gallium(III) arsenide [P6_3/mmc, No. 194], at 12 GPa; GGA-PBEsol; atomic volume: 16.8 Å^3/atom [experiment: GaAs (F-43m) at ambient pressure: volume = 22.59 Å³/atom (diffraction)]